- Ag$_{5}$PS$_{4}$Cl$_{2}$ (Amm2): PBE volume 22.1 Å³/atom; vs experiment: volume = 21.53 Å³/atom (diffraction)
- Zr$_{5}$ScGaTe$_{2}$ (Amm2): PET-OMat-S (machine-learned potential) volume 21.9 Å³/atom
- alpha-MoB2 (P6/mmm): PBEsol volume 8.6 Å³/atom; vs experiment: volume = 8.36 Å³/atom (diffraction)
- SrGaAl (P$\bar{6}$m2): PET-MAD-S 1.6 (machine-learned potential) volume 26.3 Å³/atom
- hexagonal perovskite rubidium nickel trichloride: MACE-MPA-0+D3(BJ) (machine-learned potential) (remark: not the ground state) volume 24.9 Å³/atom; vs experiment: volume = 24.74 Å³/atom (diffraction)
- Ni2GeSi (Pmn21): MACE-MPA-0 (machine-learned potential) volume 12.8 Å³/atom
- Si3Ge5 (P-43m): PBE volume 22.5 Å³/atom
- Au (Fm-3m): PET-OMat-S (machine-learned potential) volume 17.9 Å³/atom; vs experiment: volume = 16.96 Å³/atom (diffraction)
- AuBiAsBr (R3m): PBE+D3(BJ) volume 27.0 Å³/atom
- Hf3ZrGa2 (Fmm2): PBEsol volume 19.3 Å³/atom
- Zn$_{4}$Te$_{2}$SeS (P$\bar{4}$2m): PBEsol volume 24.2 Å³/atom
- zinc monoselenide (ZnSe): Stillinger-Weber (force field) volume 22.8 Å³/atom; vs experiment: volume = 22.55 Å³/atom (diffraction)
- In10AlGaN12 (I-42m): GFN1-xTB (tight binding) volume 16.5 Å³/atom
- In$_{4}$NP$_{2}$As (R3m): PBEsol volume 23.4 Å³/atom
- FeNi$_{2}$ (P2/m): PBEsol volume 10.7 Å³/atom
- ZrTi$_{3}$Pd$_{4}$Sn$_{4}$ (P$\bar{4}$3m): PBEsol volume 19.7 Å³/atom
- Co (Fm-3m): PBE volume 11.0 Å³/atom; vs experiment: volume = 11.13 Å³/atom (291 K, diffraction)
- TiSn$_{2}$Si$_{3}$O$_{12}$ (P2): SevenNet-0+D3(BJ) (machine-learned potential) volume 15.1 Å³/atom
- RuIr (P4/mmm): PBE volume 14.1 Å³/atom
- gallium monotelluride (GaTe) (R3m): PBE+D3(BJ) volume 29.8 Å³/atom; vs experiment: GaTe (C2/m): volume = 29.94 Å³/atom (diffraction)
- Sn3GeO8 (I-42m): PBE volume 11.3 Å³/atom
- VCo$_{3}$ (I4/mmm): PET-OMat-S (machine-learned potential) volume 11.1 Å³/atom; vs experiment: VCo3 (P6/mmm): volume = 11.21 Å³/atom (diffraction)
- Ir$_{2}$PtCoSi$_{4}$ (Pm): PBEsol volume 13.7 Å³/atom
- C49 titanium disilicide: PET-OMAD-S (machine-learned potential) volume 13.9 Å³/atom; vs experiment: TiSi2 (Fddd): volume = 14.14 Å³/atom (diffraction)
- NbWGe$_{2}$Si$_{2}$ (Amm2): MACE-MPA-0 (machine-learned potential) volume 14.9 Å³/atom
- As$_{4}$P$_{3}$I$_{3}$ (Cm): PBE+D3(BJ) volume 25.4 Å³/atom
- rocksalt rubidium fluoride: AM05 volume 23.1 Å³/atom; vs experiment: volume = 22.43 Å³/atom (diffraction)
- beta-iron monoboride (Pnma): PBE volume 8.0 Å³/atom; vs experiment: volume = 8.23 Å³/atom (300 K, diffraction)
- aluminium arsenide (AlAs): GFN1-xTB (tight binding) volume 21.7 Å³/atom; vs experiment: volume = 22.67 Å³/atom (diffraction)
- ordered CdS$_{0.25}$Te$_{0.75}$ (Pmm2): PET-OMat-S+D3(BJ) (machine-learned potential) volume 32.0 Å³/atom
- ordered Hf$_{0.25}$Ti$_{0.75}$ (Imm2): PET-MAD-S 1.6 (machine-learned potential) volume 18.8 Å³/atom
- CaZn3Se4 (Amm2): PBE volume 27.7 Å³/atom